Crystal	Space group	Case	Functional	Remark	Atomic volume [Å³ per atom]	measured
Mn3PtNi8	P4/mmm, tetragonal	(001) plane strained biaxially by +2.4%	PET-OMat-S (machine-learned potential)	-	12	-
Bi3SbTe6	R-3m, rhombohedral	-	PBE+D3(BJ)	-	33	-
TaRuCoAl	P4mm, tetragonal	-	PET-OMAD-S (machine-learned potential)	-	14	-
palladium monogermanide (PdGe)	I-4m2, tetragonal	-	DFT (PBEsol)	-	17	PdGe (Pnma): volume 15.75 Å³/atom (diffraction)
Li2MnCl4	Fmmm, orthorhombic	(001) plane strained biaxially by -1.5%	DFT (PBE)	-	19	-
SiGe	P-6m2, hexagonal	(10-10) plane strained biaxially by +0.8%	GFN1-xTB (tight binding)	-	23	-
Al3PAsSb	Cm, monoclinic	-	PET-OMat-S (machine-learned potential)	-	25	-
AgBiO2	P4mm, tetragonal	at 1.5 gigapascals	r2SCAN meta-GGA	-	15	-
ScAlSi2O7	C2	-	DFT (PBEsol)	-	10	-
Zn4SeTe3	R3m, rhombohedral	under uniaxial strain of -0.75% in the [0001] direction	PET-MAD-S 1.6 (machine-learned potential)	-	27	-
CdZn2O3	P63mc, hexagonal	under uniaxial strain of +0.8% in the [0001] direction	r2SCAN meta-GGA	-	13	-
3R-CaSi2	R-3m	-	MACE-MPA-0 (machine-learned potential)	-	22	CaSi2 (P-3m1): volume 22.25 Å³/atom (diffraction)
Pt5TlSi	P4/mmm, tetragonal	(001) plane strained biaxially by +1.5%	SevenNet-0 (machine-learned potential)	-	17	-
rock salt zirconium nitride	Fm-3m, cubic	-	r2SCAN meta-GGA	-	12	volume 11.99 Å³/atom (diffraction)
half-Heusler NiMnSb	F-43m	+1.2% uniaxial strain along [001]	CHGNet 0.3.0 (machine-learned potential)	-	17	unstrained NiMnSb (F-43m): volume 17.16 Å³/atom (diffraction)
RbKAl2H8	Cmmm	-	SevenNet-0 (machine-learned potential)	doubtful	13	-